| crystal | symmetry | system | expt. | method | remark | result |
|---|---|---|---|---|---|---|
| TaPO5 | - | (100) film, about 10 Å thick (on the ordered crystal's own axes) | - | DFT (PBEsol) | - | ionization potential (IP) 7.55 eV |
| RuCoSi2 | P21 | (001) surface, 13.7 Å film | - | DFT (PBEsol) | - | density of states within about 0.2 eV of the Fermi energy 0.519 states/eV per atom; spin polarization around the Fermi energy -6.29 %; largest on-site spin moment 0.534 μ_B |
| TiSiC2 | R3m | (11-20) surface, 7.9 Å film | - | hybrid DFT (HSE06) | - | calculated minimum direct band gap 1.594 eV |
| Cd3HgZnTe5 | Cm | (010) surface, 4.5 Å film | - | DFT (PBEsol) | - | EA 3.44 eV |
| S1 Se1 W1 | Pm, No. 6 | nanosheet, 1 monolayer | S1 Se1 W1 (P3m1): optical gap 1.89 eV (film, 1 layer, 4 K, reflectance contrast and photoluminescence) | PBE+D3(BJ) | - | calculated E$_{gap}$ 1.79 eV |
| Ag3In | - | (111) film, about 10 Å thick, with Au for the outermost In | - | DFT (PBE) | - | E$_{vac}$ − E$_{F}$ 4.63 eV |
| AlGa2N3 | Cmc21 | - | - | WC | - | E$_{form}$ -1.04 eV per atom |
| Mo3 Ta2 W2 (1 1 0) surface | C2/m, No. 12 | 13.1 Å slab | - | DFT (PBEsol) | - | density of states within about 0.2 eV of the Fermi energy 0.687 states/eV per atom |
| Cd1 Hg2 S2 Se2 Zn1 | Pmm2, No. 25 | - | - | PBE0 | doubtful: it includes the strain energy of another functional's geometry | alloy formation enthalpy from the Pmm2 parent compounds Cd$_{3}$ZnS$_{2}$Se$_{2}$ and Hg$_{3}$ZnS$_{2}$Se$_{2}$ -5.860 meV atom⁻¹ |
| Ge4 Si3 Sn1 | P3m1, No. 156 | Bi replacing Ge (site 2 of 4), 1/16 substitution | - | SevenNet-l3i5 (machine-learned potential) | - | substitution energy 0.94 eV |
| NiAs-type zirconium monotelluride (10$\bar{1}$0) surface | - | 9.6 Å slab | - | PET-OMAD-S (machine-learned potential) | - | surface energy σ 0.75 J/m2 |
| BiSbSe3 | R3m | sheet, 2 layers | - | PBE+D3(BJ) | - | energy of cleavage 0.41 J/m2 |